{"formula": "rock-salt sodium hydride", "case": "(110) slab, 8.5 Å film", "xc": "LDA", "valence band maximum below the vacuum level [eV]": 3.95}
{"formula": "PbTiO3", "sg": "Amm2", "xc": "PBEsol", "atomic volume [Å3/atom]": 12.3, "experimental value": "PbTiO3 (P4mm): volume 12.68 Å³/atom (298 K, diffraction)"}
{"formula": "IrGa₃", "sg": "P4₂/mnm", "case": "(100) slab, 6.5 Å film", "xc": "PBEsol", "density of states within about 0.2 eV of the Fermi energy [states/eV per atom]": 0.475}
{"formula": "Fe₃CoB₂", "sg": "Fmm2", "case": "(110) slab, 5.3 Å film", "xc": "r2SCAN", "remark": "doubtful: it includes the strain energy of another functional's geometry", "surface energy per unit area [J m-2]": 2.63}
{"formula": "Hf₂N₂S", "sg": "P6₃/mmc", "xc": "PBEsol", "formation energy [eV/atom]": -1.92}
{"formula": "AlIn₅WO₁₂", "sg": "P1", "xc": "PBE", "orientationally averaged effective hole mass (harmonic average) [m0]": 3.352, "ΔE_mix vs. R3̄ In₆WO₁₂ and R3̄ Al₆WO₁₂ [meV atom⁻¹]": 15.03}
{"formula": "ordered Zr₀.₂₅Ti₀.₇₅Si₂", "sg": "Cm", "case": "niobium at the titanium position (site 2 of 2), 1 in 6", "xc": "PBEsol", "substitutional energy [eV]": 0.47}
{"formula": "ZrNI", "sg": "R-3m", "case": "sheet, 2 layers", "xc": "PBE+D2", "computed lowest direct band-gap energy E_dir [eV]": 1.798}
{"formula": "ordered In₀.₇₅Ga₀.₂₅P", "sg": "R3m", "case": "neutral vacant indium site (site 2 of 3), 32-atom cell", "xc": "PBEsol", "average outward displacement of the defect's nearest neighbors [Å]": -0.196, "largest displacement magnitude among host-lattice atoms [Å]": 0.255}
{"formula": "ZnAlGaSe₄", "sg": "I4̄", "xc": "MACE-MPA-0 (machine-learned potential)", "K0 [GPa]": 42}
{"formula": "CuGeAs", "sg": "F4̄3m", "case": "neutral interstitial nitrogen, 24-atom cell", "xc": "r2SCAN", "density of states within about 0.4 eV of the Fermi energy [states/eV per atom]": 0.296}
{"formula": "zinc-blende CdS", "sg": "F-43m", "case": "(110) surface, 14.4 Å film", "xc": "PBE", "computed band-gap energy [eV]": 1.48, "experimental value": "bulk CdS (sphalerite, F-43m): band gap 2.42 eV (298 K)"}
{"formula": "Na₃Sn", "sg": "I4/mmm", "case": "(100) slab, 9.6 Å film", "xc": "r²SCAN+SOC", "work function [eV]": 2.93}
{"formula": "ordered HfSe₁.₅S₀.₅", "case": "2D sheet", "xc": "PBEsol", "EA [eV]": 5.13}
{"formula": "ordered CuIn₀.₅Al₀.₅O₂", "sg": "P3̄m1", "case": "(101̄0) slab, 8.0 Å film", "xc": "PBE+D3(BJ)", "valence band maximum below the vacuum level [eV]": 4.87}
{"formula": "dibarium nitride", "sg": "R3̄m", "xc": "r2SCAN", "density of states within about 0.2 eV of the Fermi energy [states/eV per atom]": 0.528, "mean magnitude of the group velocity on the Fermi surface [10⁵ m/s]": 3.119}
{"formula": "Pd₆GeSi₂", "sg": "P31m", "xc": "LAK", "density of states within about 0.4 eV of the Fermi energy [states/eV per atom]": 0.206}
{"formula": "ordered Si₁.₅Ge₁.₅N₄", "sg": "R3", "case": "neutral vacant nitrogen site (next to 2 Ge and 1 Si), 28-atom cell, from the pure elements", "xc": "PET-OMat-S (machine-learned potential)", "E_f [eV]": 2.83}
{"formula": "SnPbSSe", "case": "2D sheet", "xc": "HSE06", "remark": "doubtful", "EA [eV]": 2.81}
{"formula": "ordered W₀.₅Mo₀.₅Si₂", "sg": "P4/mmm", "case": "(110) slab, 6.8 Å film", "xc": "optB88-vdW", "density of states within about 0.2 eV of the Fermi energy [states/eV per atom]": 0.604}
{"formula": "AuIn₂", "case": "(111) slab, about 11 Å thick, with Al for the outermost In", "xc": "r2SCAN", "computed band-gap energy [eV]": 0.00}
{"formula": "carbon", "case": "substitutional fluorine atom in a sheet, 1 in 32", "xc": "HSE06+D3(BJ)", "remark": "doubtful", "computed widest DOS gap near the Fermi level EF [eV]": 0.452, "net magnetic moment of the simulation cell (spin only) [Bohr magnetons]": 0.000, "largest single-site spin moment (m_max) [Bohr magnetons]": 0.000}
{"formula": "CsTlI₃", "sg": "Pm3̄m", "xc": "PBE", "formation energy [eV/atom]": -1.00}
{"formula": "GeSiCSn", "sg": "P3m1", "case": "(11-20) surface, 7.4 Å film", "xc": "r2SCAN", "remark": "doubtful: it includes the strain energy of another functional's geometry", "surface energy per unit area [J m-2]": 0.95}
{"formula": "cadmium chloride", "sg": "P4̄m2", "case": "2D sheet, 2 layers", "xc": "LDA", "orientationally averaged effective hole mass (harmonic average) [m0]": 1.121}
{"formula": "hafnia", "case": "neutral vacant hafnium site in a sheet, 36-atom cell", "xc": "PBE", "computed widest DOS gap near the Fermi level EF [eV]": 4.395, "computed electronic gap between occupied and empty levels [eV]": 0.000}
{"formula": "SiS2-type beryllium bromide", "xc": "r²SCAN+rVV10", "computed band-gap energy [eV]": 5.87}
{"formula": "A15 Mo3Si", "sg": "Pm-3n", "case": "Ga substituting for Si, 1 in 8", "xc": "PBE", "density of states within about 0.4 eV of the Fermi energy [states/eV per atom]": 0.500}
{"formula": "molybdenum", "case": "(110) slab, about 9 Å thick", "xc": "PBE", "work function [eV]": 4.59}
{"formula": "InGa₂As₃", "sg": "Imm2", "case": "(010) slab, 12.5 Å film", "xc": "SCAN", "valence band maximum below the vacuum level [eV]": 5.07}
{"formula": "BiSbI₆", "sg": "P312", "xc": "PBE+D3(BJ)", "orientationally averaged effective hole mass (harmonic average) [m0]": 0.915, "G_VRH [GPa]": 6.21, "polycrystalline Young's modulus (Hill) [GPa]": 15.73, "second-order elastic constant C11 [GPa]": 25.96, "second-order elastic constant C12 [GPa]": 8.06}
{"formula": "NbMoS₄", "sg": "Cm", "xc": "PBE+D3(BJ)", "atomic volume [Å3/atom]": 17.7}